DFT results

r²SCAN predicts that Nb2Mo3O14 [Pm] has a ΔH_f of -2.36 eV per atom.
r²SCAN+U gives Ca3Fe2Hf2SiO12 [I41/acd] a ΔH_f of -3.15 eV per atom.
As measured, BaZrO3 (Pm-3m) has a formation enthalpy of -1780 kJ/mol (298 K, Barin's thermochemical tables). r²SCAN gives BaZrO3 [I4/mcm] a ΔH_f of -3.60 eV per atom.
r²SCAN predicts that KCaLaF6 [Cmcm] has a ΔH_f of -4.06 eV per atom.
r²SCAN gives Ba₇Cl₂F₁₂ [P6̄, no. 174] a ΔH_f of -4.03 eV per atom.
HSE gives GaBePSe [Pmn2₁, no. 31] a ΔH_f of -0.70 eV per atom.
r²SCAN+rVV10 predicts that W₃SbSe₅ [Cm, no. 8] has a ΔH_f of -0.39 eV per atom.
GGA-PBEsol gives Zr₄BN [Imma, no. 74] a ΔH_f of -0.88 eV per atom.